Simulation summary

r2SCANh run on Li₅Sc₄WIr₄CuSn₅ in I4̄, No. 82 finished: total magnetic moment per atom = 0.00 μB/atom
DFT (r2SCAN) run on CaLaO₂(O₂) in Cm, No. 8 finished: density ρ = 4.37 g cm⁻³, formation energy with respect to competing phases = 113 meV per atom, cohesive energy per atom = 5.43 eV/atom
DFT (r2SCAN) run on Sc₂SeS in P6₃/mmc, No. 194, (101̄1) facet finished: surface energy per unit area = 1.04 J/m2
DFT (r2SCAN) run on Ag2GeS3 in Cmc21 finished: heat of formation = -0.30 eV/atom [experiment: formation enthalpy = -198 kJ/mol (298 K, EMF)]
r2SCAN+rVV10 run on Sb₃AsO₆ in P2₁, No. 4 finished: density ρ = 5.49 g cm⁻³, formation energy with respect to competing phases = 21 meV per atom, cohesive energy per atom = 4.25 eV/atom
Boltzmann equation in PET-MAD, on a structure that the potential relaxed and DFT didn't run on Mg₂HgZnS₄ in I4̄2m, No. 121, temperature: 300 finished: average phonon thermal conductivity at 300 K from Boltzmann transport with an ML potential = 4.12 W m-1 K-1, κ_L along the highest-κ_L direction (BTE, MLIP, 300 K) = 4.65 W m-1 K-1, smallest principal value of the MLIP-based BTE lattice thermal conductivity tensor at 300 K = 3.05 W m-1 K-1, ratio of maximum to minimum directional lattice thermal conductivity at 300 K from the Boltzmann transport equation with a machine learning interatomic potential = 1.53, Tr(κ_L)/3 of the isotope-pure crystal at 300 K from the phonon Boltzmann equation with an ML interatomic potential = 4.21 W m-1 K-1, MLIP-BTE average phonon linewidth normalized by frequency at 300 K = 1.84 %
DFT (r2SCAN) run on CoCu₃Be₄ in Im3̄m, No. 229, (211) facet finished: surface energy per unit area = 2.41 J/m2
DFT (PBEsol) run on Cr3N in P6322 finished: mean atomic volume = 9.9 Å^3/atom
DFT (r2SCAN) run on MgCd₂ZnSb₄ in Pc, No. 7 finished: total magnetic moment per atom = 0.00 μB/atom
HSE06, on the structure from r2SCAN, of the electrons alone, at long wavelengths run on Gd5Sc3O12 in P-1 finished: optical index n = 2.041, n_max − n_min = 0.056
Boltzmann equation in PET-MAD, on a structure that the potential relaxed and DFT didn't run on Hg₃MoO₆ in R3̄, No. 148, temperature: 300 finished: coherence (tunnelling) conductivity normalised to total κ_L at 300 K (BTE, MLIP force constants) = 21.25 %, relative contribution of four-phonon processes to the scattering of heat-carrying modes at 300 K, from the Boltzmann transport equation with a machine-learned potential = 20.3 %, Λ at κ_cum/κ_L = 0.5 (MLP-based phonon BTE, 300 K) = 3.8 nm, phonon thermal conductivity along a at 300 K from the BTE with MLIP force constants = 2.03 W m-1 K-1, κ_ph,b (300 K, MLIP + BTE) = 2.03 W m-1 K-1, phonon thermal conductivity along the c axis at 300 K from the BTE with an ML potential = 1.63 W m-1 K-1
DFT (r2SCAN) run on LiHgGaTe₃ in C222₁, No. 20 finished: ε_∞ (r2SCAN) = 8.37
r2SCAN+U run on Hg2Ni3O8 in C2/m finished: calculated band-gap energy = 0.67 eV
r2SCAN+rVV10, without spin-orbit coupling, averaged at 300 K run on CdPtTe₂Cl₂ in P3̄m1, No. 164 finished: average effective mass of holes = 1.18 m_0
DFT (r2SCAN) run on Nb₂CAs MAX phase finished: mean atomic volume = 14.4 Å^3/atom
Boltzmann equation in r2SCAN+U run on SrW₂O₆ in C2/m, No. 12 finished: relative contribution of phonon coherences to the lattice thermal conductivity at 300 K (BTE, r2SCAN+U) = 4.63 %, mean relative phonon linewidth at 300 K (r2SCAN+U) = 2.1 %
DFT (r2SCAN) run on CsAuZn in R3̄m, No. 166 finished: mean atomic volume = 34.5 Å^3/atom
hybrid DFT (HSE06) run on BS in C2/m, No. 12 finished: calculated band-gap energy = 3.30 eV [experiment: BS (rhombohedral layered r-BS, R-3m): band gap = 3.1 eV (powder, 300 K, UV-visible absorption spectroscopy)]
DFT (r2SCAN) run on Ti₃SnO₈ in C2/m, No. 12, (100) facet finished: surface energy per unit area = 0.54 J/m2
DFT (r2SCAN) run on V₃GeC₂ in P6₃/mmc, No. 194 finished: maximum local magnetic moment = 0.40 Bohr magnetons, magnetization = 0.00 T, abs(P(E_F)) = 0.00 %, energy of the lowest non-ferromagnetic order relative to the ferromagnetic state = -5 meV per magnetic atom
DFT (r2SCAN) run on Zr₇MnCo₁₂ZnInSn₆ in R3m, No. 160 finished: calculated band-gap energy = 0.00 eV
hybrid DFT (HSE06) run on Sb₄Te₅Se in R3̄m, No. 166 finished: calculated minimum vertical gap between the valence and conduction bands = 0.38 eV
r2SCAN+rVV10 run on CuSeS in P2₁3, No. 198 finished: a* − b* = 9.0
r2SCAN+U run on Li11NiV3O10F5 in C2 finished: mean atomic volume = 8.4 Å^3/atom
DFT (r2SCAN) run on ScHfAu4 in P4/mmm, (112) surface finished: surface energy per unit area = 1.61 J/m2
DFT (r2SCAN) run on Ni₃CdZn₂Al₁₂ in I4₁/amd, No. 141, (116) facet, non-spin-polarized finished: surface energy per unit area = 1.22 J/m2
hybrid DFT (HSE06) run on Y₃AgCuAuTe₆ in P3, No. 143 finished: heat of formation = -1.08 eV/atom
Boltzmann equation in r2SCAN run on TiO₂ in C2/m, No. 12, temperature: 300 finished: orientation-averaged phonon thermal conductivity at 300 K from r²SCAN Boltzmann transport calculations = 5.63 W m-1 K-1, lattice thermal conductivity along the least conductive direction at 300 K (r2SCAN) = 3.75 W m-1 K-1, lattice thermal conductivity anisotropy κ_max/κ_min at 300 K (r2SCAN) = 2.3, r2SCAN average phonon linewidth-to-frequency ratio at 300 K = 2.7 %, proportion of κ_L due to wave-like phonon tunnelling at 300 K (Boltzmann equation, r2SCAN) = 10.19 % [experiment: TiO2 (phase not stated): thermal conductivity = 0.09 W/(cm K) (273 K)]
DFT (r2SCAN) run on Zr₅IrSb₃ in P6₃/mcm, No. 193 finished: shear elastic modulus = 61 GPa, modulus of elasticity = 157 GPa
DFT (r2SCAN) run on ZnBe₂O₃ in I4̄m2, No. 119, temperature: 300 finished: lattice thermal conductivity along [001] at 300 K obtained by solving the BTE with r2SCAN force constants = 27.35 W m-1 K-1
DFT (r2SCAN) run on ScRhO₃ in R3̄, No. 148 finished: heat of formation = -2.32 eV/atom
DFT (r2SCAN) run on V₂CrMnSi in Cm, No. 8, (211̄) facet finished: surface energy per unit area = 2.33 J/m2